Formula, Space group, Theory, Result, lab value
SrLa2Se4, #122, DFT-HSE06, calculated smallest valence-to-conduction band separation at the same k-point 2.66 eV; calculated Eg^SOC 2.50 eV, -
Rb4OI2, #139, DFT-HSE06, calculated smallest valence-to-conduction band separation at the same k-point 1.99 eV, -
KBi2CuS4, #36, DFT-HSE06, calculated smallest valence-to-conduction band separation at the same k-point 1.50 eV; calculated Eg^SOC 0.77 eV, -
K2PbCr2O8, R-3m, DFT-HSE06, calculated smallest valence-to-conduction band separation at the same k-point 3.66 eV, -
diarsenic pentaselenide, #2, DFT-HSE06, calculated smallest valence-to-conduction band separation at the same k-point 2.32 eV; calculated Eg^SOC 2.17 eV, -
NaZnAs, #129, DFT-HSE06, calculated smallest valence-to-conduction band separation at the same k-point 1.22 eV, -
CdZn4TeSe4, #119, r²SCAN+rVV10, calculated smallest valence-to-conduction band separation at the same k-point 1.38 eV, -
n = 3 Ruddlesden–Popper Sr4Ti3O10, -, DFT-HSE06, calculated smallest valence-to-conduction band separation at the same k-point 3.71 eV, -
SrGe4O9, #5, DFT-r2SCAN, calculated smallest valence-to-conduction band separation at the same k-point 3.85 eV, -
La3AlTe6, #36, DFT-HSE06, calculated smallest valence-to-conduction band separation at the same k-point 1.87 eV; calculated Eg^SOC 1.56 eV, -
walstromite (BaCa2Si3O9), -, DFT-HSE06, calculated smallest valence-to-conduction band separation at the same k-point 6.50 eV; calculated density 3.68 g/cc; decomposition energy ΔEd (compound minus competing phases) 4 meV/atom, density 3.67 g/cm³ (walstromite)
cryolite-type trisodium yttrium hexafluoride, -, DFT-HSE06, calculated smallest valence-to-conduction band separation at the same k-point 8.98 eV, -
antifluorite dimagnesium germanide, #225, DFT-HSE06, calculated smallest valence-to-conduction band separation at the same k-point 1.79 eV; calculated Eg^SOC 0.44 eV, "smallest direct gap 1.64 eV (antifluorite, E0 transition at k = 0, tentative assignment, electroreflectance), band gap 0.57 eV (optical indirect gap)"
Al2GeS, #122, DFT-HSE06, calculated smallest valence-to-conduction band separation at the same k-point 2.13 eV; calculated density 3.00 g/cc; decomposition energy ΔEd (compound minus competing phases) 47 meV/atom, -
ZrSnSe4, #44, DFT-HSE06, calculated smallest valence-to-conduction band separation at the same k-point 1.50 eV; calculated Eg^SOC 1.11 eV, -
Cu2NiSiO5, C2/m, r²SCANh, calculated smallest valence-to-conduction band separation at the same k-point 2.70 eV; calculated density 4.86 g/cc, -
arsenopyrite-type FeAsSe, -, DFT-HSE06, calculated smallest valence-to-conduction band separation at the same k-point 1.30 eV; calculated Eg^SOC 1.14 eV, "band gap 0.6 eV (arsenopyrite type, ceramic, thermal gap, from resistivity at 600-900 K, resistivity vs temperature), band gap 0.6 eV (Arrhenius slope of resistivity)"
SrCa4O5, C2/m, DFT-HSE06, calculated smallest valence-to-conduction band separation at the same k-point 5.48 eV; calculated Eg^SOC 5.14 eV, -
MgGaH5, Pnma, DFT-HSE06, calculated smallest valence-to-conduction band separation at the same k-point 4.90 eV; calculated Eg^SOC 4.85 eV, -
Li3Cr2VO6, #12, DFT-HSE06, calculated smallest valence-to-conduction band separation at the same k-point 3.13 eV, -
KInTe2, #140, r²SCAN+rVV10, calculated smallest valence-to-conduction band separation at the same k-point 1.52 eV, -
CaTi3O7, #62, DFT-HSE06, calculated smallest valence-to-conduction band separation at the same k-point 4.64 eV, -
La6TeO12, #148, DFT-HSE06, calculated smallest valence-to-conduction band separation at the same k-point 4.72 eV; calculated Eg^SOC 4.58 eV, -
KLaTe2, #166, HSE06+D3, calculated smallest valence-to-conduction band separation at the same k-point 2.69 eV; calculated Eg^SOC 1.78 eV; calculated density 4.94 g/cc; decomposition energy ΔEd (compound minus competing phases) -35 meV/atom, -